Calculated properties

compound, space group, case, functional, remark, vacuum work function [eV], experimental value
BaSrCu2Si2, -, "(11-20) film, about 8 Å thick, with Ca for the outermost Ba", DFT (r2SCAN), -, 3.59, -
cubic PdSe2 (010) surface, #205, 9.0 Å film, vdW-DF-cx, -, 4.83, "PdSe2 (puckered pentagonal layered, Pbca): work function 4.88 eV (film, 20 layers, Kelvin probe force microscopy)"
orthorhombic In4Au3Sb2 (100) surface, #71, 9.3 Å film, DFT-PBEsol, -, 4.23, -
tetragonal Ni3Rh (100) surface, #139, 3.5 Å film, vdW-DF2, -, 5.37, -
Pd3Eu, -, "slab cut parallel to the (111) plane, about 7 Å thick, with Sc for the outermost Eu", DFT-PBEsol, -, 4.68, -
hexagonal RhIrMg4Ge2 (11-20) surface, #187, 10.7 Å film, DFT-PBEsol, -, 4.26, -
rhombohedral SnVTiS6, #146, "two-dimensional structure, 2 layers", DFT (LDA), "doubtful: the cells may differ in a second way, such as a distortion that only some of them made, so their differences needn't come from the stated change", 6.06, -
tetragonal AlCu2Ag (110) surface, #99, 8.7 Å film, hybrid DFT (HSE06), -, 4.64, -
tetragonal CuAg9 (101) surface, #123, 8.5 Å film, BEEF-vdW, -, 4.40, -
AgPdCaSi2, -, "slab cut parallel to the (100) plane, about 10 Å thick, with Au for the outermost Ag", DFT (r2SCAN), -, 4.23, -
Pt2Cu, I4/mmm, "(001) surface, 22.3 Å film", hybrid DFT (HSE06), -, 5.86, -
rhombohedral NiBa2P (11-20) surface, #160, 6.1 Å film, mBEEF, -, 2.17, -